Computed values

At the GGA-PBE level, CuPt-ordered Ga2PAs ([11-20] axis strained uniaxially by +1%) shows a calculated smallest direct gap of 0.656 eV. As measured, GaP0.5As0.5 (alloy, F-43m) has a smallest direct gap of 2.04 eV (polycrystal, 1e+17 carriers per cm³, 300 K, electroreflectance).
At the PBEsol+D3(BJ) level, Ba [I4/mmm] shows a volume of 52.8 Å³/atom. In the lab, Ba (Im-3m) shows a volume of 63.44 Å³/atom (300 K, diffraction).
According to GW (G0W0 from PBEsol), InGa3P2As2 [Pmm2] (+1% isotropic strain within the (001) plane) has a calculated band gap of 1.23 eV.
According to rev-vdW-DF2, hexagonal BN has a lowest optical phonon at the zone centre (negative if imaginary) of 36.08 cm⁻¹.
At the GFN1-xTB (tight binding) level, SnGe6C [P3m1] shows a volume of 22.4 Å³/atom.
At the GFN1-xTB (tight binding) level, SiSn [I-4m2] (remark: without LO-TO splitting) shows a top optical phonon of 414 cm-1.
At the GGA-PBE level, ZnV2O4 [I4_1/amd] shows a density of states within about 0.4 eV of the Fermi level of 0.625 states/eV per atom and a largest spin moment on one atom of 1.340 μB. In experiments on it, the ordered moment is 0.65 μB (for V, 1.8 K, neutron powder diffraction).
According to GGA-PBE, Sc2PbSnO6 [R-3] has a volume of 14.6 Å³/atom.
At the WC level, a sheet of HfSnSe2Te2 (remark: doubtful: it includes the strain energy of another functional's geometry) shows an energy of formation of -0.59 eV/atom.
According to PET-OMat-S (machine-learned potential), BaMg2Pb2 [P4/nmm] ((001) in-plane biaxial strain of +1.5%, no out-of-plane cell relaxation) has an energy relative to the unstrained cell of 3.035 meV/atom and a mean in-plane stress, positive in tension of 0.993 GPa.
At the HSE06@PBE level, NaHNb2O6 [R3] shows a calculated band gap of 4.68 eV.
At the rev-vdW-DF2 level, MoVTi2Se8 [P2/m] shows a mean distance from the Ti site to its 6 nearest neighbours of 2.542 Å.
At the GGA-PBEsol level, Sr2TiPbO6 [P4/mmm] shows a density of 6.480 g/cm³, a mean distance to the nearest neighbour of 2.140 Å, a lattice constant a of 4.078 Å, a lattice constant c of 8.109 Å and a mean distance from the Pb site to its 6 nearest neighbours of 2.082 Å.
According to CHGNet 0.3.0+D3(BJ) (machine-learned potential), Ag3Cu5O4 [Cm] (+1.5% isotropic strain within the (001) plane) has an energy relative to the unstrained cell of 0.664 meV/atom and a mean in-plane stress, positive in tension of 0.438 GPa.
At the HSE level, In3GaTe2Se2 [C2] (-0.8% uniaxial strain along [001]) shows a calculated band gap of 0.69 eV.
According to GGA-PBEsol, MgZnO2 [P4mm] ([001] axis strained uniaxially by +1.5%) has an energy relative to the unstrained cell of 1.179 meV/atom and a uniaxial stress, positive in tension of 2.736 GPa.